Simulation summary

- NaInO2 in R-3m, +1% uniaxial strain along [0001]: LDA (remark: doubtful) hole eff. mass (directional harmonic avg.) 1.466 m₀
- kotulskite (PdTe), under uniaxial strain of -2.4% in the [0001] direction: optB88-vdW mean atomic volume 23 Å³ per atom [measured: unstrained PdTe (P63/mmc): volume 21.17 Å³/atom (diffraction)]
- beta-SrCN2, -1.6% (0001) biaxial strain: GGA-PBEsol cell length a 3.883 Å, length of lattice vector c 15.23 Å, density 3.198 g/cm³, avg. NN distance rNN 1.575 Å, minimum first-shell coordination distance d_min of Sr 2.592 Å, largest Sr–ligand distance in the first coordination shell 2.592 Å [measured: unstrained SrCN2 (R-3m): a = 3.973, c = 15.028 Å (293 K, diffraction)]
- RuTi2C2N in P-3m1: PET-OMat-S (machine-learned potential) B0 272 GPa
- B1 NaF, under uniaxial strain of +1% in the [111] direction: PET-OMAD-S+D3(BJ) (machine-learned potential) E_strain 0.285 meV per atom, uniaxial stress (tension positive) 0.749 GPa
- TiNbN2 in P-6m2: GGA-PBEsol (remark: doubtful) intrinsic resistivity at 300 K 34 μΩ·cm
- CuRu3Al2 in P-3m1: GGA-PBEsol stiffness matrix element C33 447.3 GPa, stiffness matrix element C44 90.76 GPa, Drude ħω_p (rms average over x, y and z) 4.687 eV, intraband plasma energy for polarisation parallel to the basal plane 4.932 eV, Drude plasma frequency for light polarized along c 4.152 eV, orientation-averaged ρλ product 7.716 10⁻¹⁶ Ω m²
- HfGeO4 in Cmmm: GGA-PBEsol (remark: doubtful) average nearest-neighbor distance at the 6-coordinate Hf site 2.056 Å
- galena (PbS), external pressure of 2 GPa: GW (G0W0@PBE) calculated electronic band gap 0.5 eV [measured: PbS (Fm-3m) at ambient pressure: band gap 0.41 eV (direct)]
- epsilon-Ti2N in P4_2/mnm: WC D(E) averaged from about 0.2 eV below to about 0.2 eV above EF 0.492 states/eV per atom
- AuCu3-type ScIn3: r2SCAN+rVV10 (remark: doubtful) average band velocity magnitude at EF 6.056 10⁵ m/s
- NbPt in P6_3/mmc: MACE-MPA-0 (machine-learned potential) formation enthalpy -0.1 eV per atom
- ScInN2 in P4/mmm, sheared by +3.6% between the [001] and [110] axes: LDA calculated minimum direct energy gap 0.887 eV
- hexagonal GaP: PET-OMAD-S (machine-learned potential) stiffness matrix element C44 37.10 GPa, νH 0.259, Vickers hardness HV from an empirical formula 6.702 GPa, aggregate compressional wave velocity VP 5.726 km/s, transverse wave speed cT in a polycrystalline solid 3.267 km/s, θD^el 397.5 K [measured: GaP (F-43m): Poisson's ratio 0.31 (single crystal), Knoop hardness 8.34 GPa, longitudinal speed of sound 6.32 km/s (298 K), transverse speed of sound 3.75 km/s; GaP (zincblende, F-43m): Debye temperature 445 K]
- NbRu3Al2 in P-3m1: GGA-PBEsol D(E) averaged from about 0.2 eV below to about 0.2 eV above EF 0.450 states/eV per atom, G_Hill 115.3 GPa, E_VRH 297.9 GPa, stiffness matrix element C11 399.6 GPa, stiffness matrix element C12 154.8 GPa, stiffness matrix element C13 163.2 GPa
- NaCl-type BaO, external pressure of 3 GPa: PET-OMAD-S (machine-learned potential) mean atomic volume 20 Å³ per atom
- AlGaN2 in R-3m: GGA-PBEsol G_Hill 179.9 GPa, E_VRH 435.0 GPa, stiffness matrix element C11 547.3 GPa, stiffness matrix element C12 121.8 GPa, stiffness matrix element C13 77.52 GPa
- BeZnS2 in P3m1: GW (G0W0@PBE) calculated electronic band gap 4.4 eV
- β-AgI in P6_3mc, external pressure of 2 GPa: r²SCAN calculated minimum direct energy gap 1.831 eV [measured: AgI (wurtzite, P63mc) at ambient pressure: band gap 2.8 eV (300 K)]
- cubic BAs, external pressure of 7.5 GPa: GLLB-SC hole eff. mass (directional harmonic avg.) 0.223 m₀
- WC-type NbN, under uniaxial strain of +2% in the [11-20] direction: CHGNet 0.3.0 (machine-learned potential) mean atomic volume 11 Å³ per atom [measured: unstrained NbN (P-6m2): volume 10.44 Å³/atom (diffraction)]
- rock-salt MgS in Fm-3m, +3% uniaxial strain along [110], other dimensions held: GGA-PBEsol E_strain 6.801 meV per atom, uniaxial stress (tension positive) 4.125 GPa
- hcp Lu: GGA-PBEsol cell length a 3.449 Å, length of lattice vector c 5.358 Å, density 10.53 g/cm³, avg. NN distance rNN 3.338 Å [measured: a = 3.505 Å (hcp), density 9.84 g/cm³ (hcp)]
- hexagonal diamond Si, under uniaxial strain of +1% in the [11-20] direction: GGA-PBE E_strain 1.028 meV per atom, uniaxial stress (tension positive) 1.611 GPa